Calculated properties

| formula | symmetry | case | method | remark | result | lab value |
|---|---|---|---|---|---|---|
| LaAu₂Zn₂ | I4/mmm | - | r2SCAN+SOC | doubtful: it includes the strain energy of another functional's geometry | heat of formation -0.64 eV/atom | - |
| 2H-ScCuO₂ | P6₃/mmc | Lu(Sc) defect, doped with 25% lutetium | LDA | - | calculated width of the largest electronic gap close to EF 2.412 eV; calculated energy gap between occupied and unoccupied states 2.412 eV | undoped ScCuO2 (3-layer polytype, R-3m): optical gap 3.88 eV (powder, UV-vis absorption spectra) |
| Hf₂AsP | R3m | (112̄0) facet, slab thickness = 5.5 Å | PET-OMAD-S (machine-learned potential) | - | γ_surf 1.81 J/m² | - |
| Cs₂TlRuF₆ | Fm3̄m | (110) facet, slab thickness = 9.8 Å | r2SCAN+D3(BJ)-ATM | - | calculated Eg 0.26 eV | - |